Calculations on ordered Rb1.5Na0.5WO4 in P-3m1 with HSE yield a volume of 19.2 Å³ per atom.
Calculations on Zn2Ni3TeO8 in R-3m with r²SCAN yield a volume of 10.9 Å³ per atom.
Calculations on ZnNi4O5 in R3m with r²SCAN+U yield a volume of 9.7 Å³ per atom.
Calculations on CsAgBrCl2 in I4/mmm with HSEsol yield a volume of 29.5 Å³ per atom.
Calculations on LiPtH2 in P4/mmm with r²SCAN yield a volume of 8.8 Å³ per atom.
Calculations on Cd3Se3I4 in Pm with HSE yield a volume of 45.2 Å³ per atom.
With r²SCAN+U+rVV10, we obtain for CoMoI6 in P1 a volume of 34.2 Å³ per atom.
With GGA-PBE, we obtain for RbOH (rubidium hydroxide) in Cmc2_1 a volume of 16.7 Å³ per atom.
Calculations on YMgAu2 in Fm-3m with GGA-PBE yield a volume of 20.9 Å³ per atom.
Calculations on EuNiGe in P2_1/c with r²SCAN yield a volume of 20.3 Å³ per atom.
With r²SCAN+rVV10, we obtain for La5Te3 in P63/mcm a volume of 32.0 Å³ per atom.
With GGA-PBE, we obtain for Ho2HfO4Br2 in Ccce a volume of 19.1 Å³ per atom.
With r²SCAN, we obtain for Rb2AgVSe4 in Fddd a volume of 31.5 Å³ per atom. Experiment gives Rb2AgVSe4 (Fddd) a volume of 30.71 Å³/atom (diffraction).
Calculations on MnV2O5 in C2/c with PBE+U yield a volume of 11.1 Å³ per atom.
Calculations on Mn2Pd in I4/mmm with r²SCAN yield a volume of 14.9 Å³ per atom.
With r²SCAN, we obtain for CuTaO3 in R-3c a volume of 11.0 Å³ per atom.
Calculations on AgAlP2Se6 in C2 with HSEsol yield a volume of 23.8 Å³ per atom.
With r²SCAN, we obtain for SrLaSi4 in I-4m2 a volume of 22.4 Å³ per atom.
With r²SCAN, we obtain for TiZnGa2 in P4_2/mmc a volume of 14.8 Å³ per atom.
Calculations on AcSn2Br7 in C2/c with r²SCAN+rVV10 yield a volume of 34.1 Å³ per atom.
With r²SCAN, we obtain for ReP in P2_13 a volume of 14.2 Å³ per atom.
Calculations on K3Na2Se4I in R-3m with r²SCAN+rVV10 yield a volume of 32.3 Å³ per atom.
Calculations on LaZn13 in Fm-3c with r²SCAN yield a volume of 15.6 Å³ per atom.
With GGA-PBE, we obtain for KPtF6 (potassium hexafluoroplatinate(V)) in R-3 a volume of 16.5 Å³ per atom.